Calculated properties

r²SCAN gives hexagonal K₂SiF₆ [P6₃mc, hexagonal] a volume per atom of 13.8 Å^3/atom. In the lab, K2SiF6 (P63mc) shows a volume of 14.16 Å³/atom (diffraction).
r²SCAN predicts that RuCeC₂ [Cmcm, orthorhombic] has a volume per atom of 13.4 Å^3/atom.
r²SCAN+rVV10 gives Rb₃CO₃F [R3m, rhombohedral] a volume per atom of 18.3 Å^3/atom. Experiment gives Rb3CO3F (R-3c) a volume of 18.92 Å³/atom (diffraction).
r²SCAN predicts that AgZn2InS4 [I-42m] has a volume per atom of 21.9 Å^3/atom.
PBEsol predicts that LiLa2Pb [Fm-3m] has a volume per atom of 29.3 Å^3/atom.
r²SCAN+rVV10 gives BiPtY [F-43m, cubic] a volume per atom of 24.8 Å^3/atom.
r²SCAN gives AgYbGe [P-62m, hexagonal] a volume per atom of 20.6 Å^3/atom. In the lab, it shows a volume of 19.81 Å³/atom (diffraction).
r²SCAN gives Na₂ZrO₆ [P-62m, hexagonal] a volume per atom of 13.9 Å^3/atom.
r²SCAN gives chalcopyrite CdGeAs₂ a volume per atom of 25.3 Å^3/atom.
PBEsol gives Pb₃MgLi₂ [P4/mmm, tetragonal] a volume per atom of 23.0 Å^3/atom.
HSE06 gives CuLiSe [P4/nmm, tetragonal] a volume per atom of 16.0 Å^3/atom.
r²SCAN gives MgF₂ [Pbcn, orthorhombic] a volume per atom of 10.7 Å^3/atom. Experiment gives MgF2 (P42/mnm) a volume of 10.87 Å³/atom (diffraction).